Ba8Sb4OH2 (I4/mmm) (+1.2% biaxial strain in the (001) plane) was studied in DFT (PBEsol), where its lattice constant a equals 5.238 Å, its lattice constant c equals 37.27 Å, its density equals 5.208 g/cm³, its mean distance to the nearest neighbour equals 2.915 Å, its shortest distance from Sb to its first shell of neighbours equals 3.384 Å and its longest distance from Sb to its first shell of neighbours equals 4.139 Å. In experiments on unstrained Ba8Sb4OH2 (I4/mmm), a = 5.153, c = 37.917 Å (X-ray diffraction).
Ti3C2 (R3m) ((0001) biaxial strain, ε = +1%) was studied in PET-OMat-S (machine-learned potential), where its energy relative to the unstrained cell equals 2.916 meV/atom and its mean in-plane stress, positive in tension equals 3.889 GPa.
TaSbO5 (I4mm) (at 8 gigapascals) was studied in r²SCAN+rVV10 (remark: doubtful), where its hole mass (harmonic mean over directions) equals 1.431 m_e.
Ga4Al4NP7 (Cm) was studied in LAK (remark: doubtful: it includes the strain energy of another functional's geometry), where its formation energy equals -0.61 eV per atom.
TiMoCo6 (P-6m2) was studied in EAM (force field), where its elastic constant C11 equals 159.9 GPa, its elastic constant C12 equals 211.5 GPa, its elastic constant C13 equals 96.97 GPa, its elastic constant C33 equals 278.1 GPa and its elastic constant C44 equals 41.64 GPa.
SnSi5C4Ge2 (P3m1) was studied in PET-OMat-S (machine-learned potential), where its formation energy equals 0.32 eV per atom.
Within SevenNet-0 (machine-learned potential), TlBiS2 (P63/mmc) is found to have an elastic constant C44 of 12.65 GPa, a Poisson's ratio (Hill average) of 0.331, a longitudinal speed of sound in a polycrystal of 2.750 km/s, a transverse speed of sound in a polycrystal of 1.383 km/s and an elastic Debye temperature of 152.2 K.
TaNb5Mo6Al4 (C2) (-1.2% biaxial strain in the (001) plane) was studied in DFT (PBE), where its energy relative to the unstrained cell equals 6.668 meV/atom and its mean in-plane stress, positive in tension equals -5.177 GPa.
Within DFT-LDA, TlSe-type InGaSe2 ((110) biaxial strain, ε = +1.5%) is found to have an energy relative to the unstrained cell of 2.576 meV/atom and a mean in-plane stress, positive in tension of 1.126 GPa.
W3MoC4 (Imm2) (-0.75% uniaxial strain along [100]) was studied in optB88-vdW, where its density of states within about 0.2 eV of the Fermi level equals 0.156 states/eV per atom.
Within PW91, wurtzite ZnS (P63mc) (starting from the wurtzite structure) (remark: doubtful: it includes the strain energy of another functional's geometry) is found to have an energy relative to the P63mc (form 1) structure of 4.06 meV/atom.
Within HSE06 hybrid DFT, Sr2ZrTiO6 (Pmm2) is found to have a theoretical smallest direct gap of 3.983 eV.